Calculated properties

Crystal	Symmetry	Case	Theory	Remark	Result	measured
Al3GaSb2As2	Pmm2	-	PBEsol	without LO-TO splitting	highest-frequency Γ mode without LO–TO splitting 356 1/cm	-
SrRuS3	Pm-3m	-	MS2	-	net magnetization 0.49 Bohr magnetons per atom	-
In2GaAl2N5	R3m	-	PBE+D3	-	hole effective mass (harmonic mean over directions) 0.449 m₀	-
S	P3_121	-	PBE+D3+SOC	doubtful: it relaxed to a cell whose proportions differ from the given one's by over 8%	calculated band gap 1.79 eV	S (native sulfur, Fddd): band gap 2.6 eV (approximate)
Zn5HgSe6	P3m1	-	LAK	-	hole effective mass (harmonic mean over directions) 0.445 m₀	-
TlAlPAs	P3m1	-	r²SCAN	-	elastic stiffness coefficient c44 26.77 GPa; Poisson's ratio (Hill) 0.280; longitudinal wave velocity of the polycrystalline aggregate 4.402 km/s; polycrystalline shear wave velocity 2.433 km/s; θD^el 276.1 K	-
Zn3Ag5	Pm	-	SevenNet-0 (machine-learned potential)	-	polycrystalline shear modulus in the Voigt-Reuss-Hill approximation 11.72 GPa; Young's modulus (Voigt–Reuss–Hill average) 33.57 GPa	-
Sn5SSe2Te2	Imm2	+2% equibiaxial strain in (100)	PBE	-	average volume per atom 31.1 Å³/atom	-
Pb3ZrTi2O9	P4mm	+1.5% equibiaxial strain in (001)	PBEsol	-	hole effective mass (harmonic mean over directions) 0.521 m₀; elastic strain energy 3.266 meV/atom; mean in-plane normal stress in the tension-positive convention 2.831 GPa	-
AlCl3	C2/m	-2% equibiaxial strain in (001)	HSE06	-	calculated Eg^dir 6.648 eV	-
Pb2ZnSeTe2	I4mm	-	PET-OMat-S (machine-learned potential)	-	ΔEf -0.33 eV per atom	-
LaYS3	P3m1	-	PBEsol	-	ΔEf -2.10 eV per atom	-
InGaAl2N4	P3m1	uniaxial ε_[1-100] = +1%, ε⊥ = 0	PBEsol	-	average nearest-neighbor distance 1.933 angstrom; smallest first-neighbour distance of nitrogen 1.874 angstrom; first-shell N bond distance (max.) 2.187 angstrom	-
NiCrO4	Pnma	-	r²SCAN	-	calculated band gap 1.00 eV	-
InAlSb2	P-4m2	uniaxial strain ∥ [100]: -0.5%	PBEsol	without LO-TO splitting	highest-frequency Γ mode without LO–TO splitting 309 1/cm	-
Cs2CuMnF6	R3m	-	r²SCAN	-	net magnetization 0.10 Bohr magnetons per atom	-
GeSi5	I-4m2	at 4 gigapascals	PBEsol	-	a-axis lattice constant 3.817 angstrom; c-axis lattice parameter 16.16 angstrom; mass per unit volume 3.004 g/cm3; average nearest-neighbor distance 2.330 angstrom; smallest first-neighbour distance of germanium 2.356 angstrom; first-shell Ge bond distance (max.) 2.356 angstrom	-
cubic double perovskite Sr2CrReO6	-	-	PBEsol	doubtful	net magnetization 0.10 Bohr magnetons per atom	Sr2CrReO6 (Fm-3m): saturation moment per atom 0.129 μB (film, magnetometry)
CsRbCl8	Pc	+0.75% equibiaxial strain in (100)	PBE	-	elastic strain energy -0.219 meV/atom; mean in-plane normal stress in the tension-positive convention 0.052 GPa	-
Ti3TaNb4Ru8	P4mm	-	r²SCAN	-	DOS near EF (about ±0.4 eV) 0.714 states/eV per atom	-
TiPdZn2	Fm-3m	uniaxial strain ∥ [110]: +0.8%	revPBE	-	DOS near EF (about ±0.2 eV) 0.506 states/eV per atom; avg. Fermi velocity vF 3.114 10⁵ m/s	-
PtMgSe2	C2/m	-	PET-MAD-S 1.6 (machine-learned potential)	-	ΔEf -0.80 eV per atom	-
Zr2AgCuSi4	P-4m2	-	PET-OMat-S (machine-learned potential)	-	min. optical phonon freq. at Γ (imag. as negative) 104.1 1/cm	-
berlinite AlPO4	P3121	+1.2% shear strain between [1-100] and [11-20]	PET-OMAD-S (machine-learned potential)	-	elastic strain energy 0.134 meV/atom; shearing stress 0.292 GPa	-